1. trigonal Ga$_{6}$As$_{5}$Sb (#156): r2SCAN c$_{44}$ 39.38 GPa, VRH Poisson's ratio 0.234, Vickers hardness (empirical model) 6.545 GPa, v$_{L}$ (polycrystal) 4.836 km s⁻¹, shear sound speed (polycrystalline) 2.850 km s⁻¹, Debye temperature from elastic constants 327.3 K
2. CuInTe2 (I-42d): PET-OMAD-S+D3(BJ) (machine-learned potential) c$_{44}$ 25.82 GPa, VRH Poisson's ratio 0.353, v$_{L}$ (polycrystal) 3.530 km s⁻¹, shear sound speed (polycrystalline) 1.681 km s⁻¹, Debye temperature from elastic constants 184.0 K; vs experimental value: Poisson's ratio 0.313, longitudinal speed of sound 3.516 km/s (polycrystal, 295 K, ultrasonic pulse-echo), transverse speed of sound 1.85 km/s (at room temperature, by ultrasonic pulse-echo, on a polycrystal), Debye temperature 191 K (calorimetric, low-temperature heat capacity)
3. LaAgZn2 (Fm-3m): HSE06 c$_{44}$ 15.82 GPa, VRH Poisson's ratio 0.375, v$_{L}$ (polycrystal) 3.386 km s⁻¹, shear sound speed (polycrystalline) 1.516 km s⁻¹, Debye temperature from elastic constants 184.1 K
4. tetragonal FePdNi$_{6}$ (#123): PBEsol c$_{44}$ 137.1 GPa, VRH Poisson's ratio 0.307, v$_{L}$ (polycrystal) 6.057 km s⁻¹, shear sound speed (polycrystalline) 3.196 km s⁻¹, Debye temperature from elastic constants 477.2 K
5. Mg4PbP2As2 (P4/mmm): PET-OMat-S (machine-learned potential) c$_{44}$ 4.09 GPa, VRH Poisson's ratio 0.326
6. Ni5Cu (P-6m2): EAM (force field) c$_{44}$ 53.46 GPa, VRH Poisson's ratio 0.291, v$_{L}$ (polycrystal) 5.239 km s⁻¹, shear sound speed (polycrystalline) 2.845 km s⁻¹, Debye temperature from elastic constants 422.9 K
7. tetragonal Sr$_{3}$TiGeO$_{7}$ (#107): MACE-MPA-0+D3(BJ) (machine-learned potential) c$_{44}$ 82.17 GPa, VRH Poisson's ratio 0.247, v$_{L}$ (polycrystal) 6.942 km s⁻¹, shear sound speed (polycrystalline) 4.026 km s⁻¹, Debye temperature from elastic constants 570.8 K
8. trigonal ZnHg$_{5}$S$_{2}$Te$_{4}$ (#156), constrained to the CdHg$_{5}$S$_{2}$Te$_{4}$ lattice: PET-OMat-S (machine-learned potential) c$_{44}$ 13.75 GPa, VRH Poisson's ratio 0.299, v$_{L}$ (polycrystal) 2.748 km s⁻¹, shear sound speed (polycrystalline) 1.472 km s⁻¹, Debye temperature from elastic constants 152.0 K
9. rhombohedral In$_{3}$Ga$_{4}$P$_{3}$Sb$_{4}$ (#160): PET-MAD-S 1.6 (machine-learned potential) c$_{44}$ 26.40 GPa, VRH Poisson's ratio 0.272, Vickers hardness (empirical model) 4.268 GPa, v$_{L}$ (polycrystal) 4.176 km s⁻¹, shear sound speed (polycrystalline) 2.337 km s⁻¹, Debye temperature from elastic constants 256.3 K
10. hexagonal Zn$_{4}$ScAlO$_{7}$ (#194): MACE-MPA-0 (machine-learned potential) c$_{44}$ 45.03 GPa, VRH Poisson's ratio 0.340, v$_{L}$ (polycrystal) 6.871 km s⁻¹, shear sound speed (polycrystalline) 3.387 km s⁻¹, Debye temperature from elastic constants 498.0 K
11. Ba2SrIn3Si3H3 (R3): MACE-MPA-0 (machine-learned potential) c$_{44}$ 34.05 GPa, VRH Poisson's ratio 0.238, v$_{L}$ (polycrystal) 4.106 km s⁻¹, shear sound speed (polycrystalline) 2.408 km s⁻¹, Debye temperature from elastic constants 281.6 K
12. hexagonal Ga$_{5}$C$_{3}$N (#186), constrained to the Al$_{5}$C$_{3}$N lattice: PET-MAD-S 1.6+D3(BJ) (machine-learned potential) c$_{44}$ 100.5 GPa, VRH Poisson's ratio 0.281, v$_{L}$ (polycrystal) 7.533 km s⁻¹, shear sound speed (polycrystalline) 4.161 km s⁻¹, Debye temperature from elastic constants 617.2 K